When trigonal AgIr3Ni2 (P3m1) is calculated with DFT-PBE, the atomic volume is 14.0 Å³ per atom. We ran Stillinger-Weber (force field) on tetragonal ordered HgSe0.5S0.5 (P-4m2) (ε_biax = -3.6% in the (100) plane) and found that its atomic volume is 25.6 Å³ per atom. We ran CHGNet 0.3.0+D3(BJ) (machine-learned potential) on monoclinic ScAl3O6 (Cm) (ε_biax = -0.5% in the (100) plane) and found that its atomic volume is 9.6 Å³ per atom. We ran DFT-PBEsol on trigonal Mg3Sb2 (ε_biax = -0.5% in the (11-20) plane) and found that its atomic volume is 25.7 Å³ per atom. As measured, unstrained Mg3Sb2 (P-3m1) has a volume of 26.18 Å³/atom (diffraction). We ran DFT-r2SCAN on tetragonal SrCaRu2O6 (I-42m) and found that its atomic volume is 11.8 Å³ per atom. We ran PET-OMat-S (machine-learned potential) on monoclinic CuCrO2 (C2/m) (remark: doubtful) and found that its atomic volume is 11.5 Å³ per atom. Experimentally, CuCrO2 (R-3m) has a volume of 10.91 Å³/atom (diffraction). When cubic Si (Pm-3m) is calculated with PET-MAD-S 1.6 (machine-learned potential), the atomic volume is 15.7 Å³ per atom. When Si (Fd-3m) is measured, the volume is 20.02 Å³/atom (298 K, diffraction). We ran DFT-PBEsol on tetragonal PbZrO3 (P4mm) and found that its atomic volume is 14.4 Å³ per atom. In experiments on PbZrO3 (Pbam), the volume is 14.27 Å³/atom (100 K, diffraction). We ran GFN1-xTB (tight binding) on In2PAs (P-4m2) (at 2 GPa) and found that its atomic volume is 26.4 Å³ per atom. We ran DFT-PBEsol on orthorhombic Mn2FeNi3 (Pmmm) and found that its atomic volume is 11.4 Å³ per atom. We ran DFT-PBE on VCr2Re9B4 (Amm2) and found that its atomic volume is 12.1 Å³ per atom. When tetragonal TaSbS5 (I4mm) is calculated with MACE-MPA-0 (machine-learned potential), the atomic volume is 35.5 Å³ per atom. We ran MACE-MPA-0 (machine-learned potential) on cubic perovskite KBiO3 (Pm-3m) and found that its atomic volume is 16.0 Å³ per atom. We ran SCAN on cubic Laves phase LuAl2 and found that its atomic volume is 18.9 Å³ per atom. When TaNbO5 (C2/m) is calculated with DFT-r2SCAN, the atomic volume is 13.8 Å³ per atom. We ran DFT-PBE on cubic ScZn3Ag4 (Im-3m) and found that its atomic volume is 17.3 Å³ per atom. We ran DFT (LDA) on tetragonal NaAgSe (P4/nmm) (ε_biax = -0.75% in the (001) plane) and found that its atomic volume is 20.0 Å³ per atom. We ran DFT-PBEsol on CoNiSi4 (P4/mmm) and found that its atomic volume is 12.6 Å³ per atom. When SnGe (F-43m) (at 1 GPa) is calculated with r2SCAN+rVV10, the atomic volume is 28.0 Å³ per atom. When tetragonal LiBeAs (P4/nmm) is calculated with WC, the atomic volume is 14.2 Å³ per atom. In experiments on it, the volume is 14.57 Å³/atom (diffraction). When monoclinic Ge (C2/m) (P = 1.5 GPa) is calculated with DFT-PBE, the atomic volume is 19.5 Å³ per atom. When Ge (Fd-3m) at ambient pressure is measured, the volume is 22.63 Å³/atom (298 K, diffraction). When tetragonal ordered Sc0.5Al0.5N (P4/mmm) is calculated with DFT (LDA), the atomic volume is 9.7 Å³ per atom. When MnV (P-6m2) is calculated with rVV10, the atomic volume is 12.6 Å³ per atom. When MnV (Pm-3m) is measured, the volume is 12.19 Å³/atom (diffraction). When PbMnI4 (R-3m) (+1% biaxial strain in the (0001) plane) is calculated with PBE+D3(BJ), the atomic volume is 37.0 Å³ per atom. When trigonal Pd4Au3Ag2In3 (P-3m1) (P = 6 GPa) is calculated with DFT-PBEsol, the atomic volume is 16.2 Å³ per atom. When tetragonal Li4Ti2SiGeO10 (P-4m2) (ε_biax = +3.6% in the (001) plane) is calculated with DFT-PBEsol, the atomic volume is 10.5 Å³ per atom. We ran PET-OMat-S (machine-learned potential) on orthorhombic ordered Zr0.25Hf0.75Si (Pmm2) and found that its atomic volume is 17.9 Å³ per atom. We ran PET-MAD-S 1.6 (machine-learned potential) on monoclinic ordered Ge0.625Si0.375 (Cm) (uniaxial strain ∥ [100]: +4.5%) and found that its atomic volume is 22.4 Å³ per atom. We ran r2SCAN+D3(BJ) on monoclinic W4S3Se4Te (Cm) (uniaxial strain ∥ [010]: -0.8%) and found that its atomic volume is 20.2 Å³ per atom. We ran DFT (LDA) on GaP and found that its atomic volume is 19.5 Å³ per atom. When it is measured, the volume is 20.24 Å³/atom (diffraction). We ran rev-vdW-DF2 on hexagonal diamond Sn (P63/mmc) and found that its atomic volume is 36.0 Å³ per atom. Experimentally, Sn (I41/amd) has a volume of 27.06 Å³/atom (298 K, diffraction). We ran DFT-PBE on GeHf3O8 (Pmmm) (remark: doubtful) and found that its atomic volume is 12.2 Å³ per atom.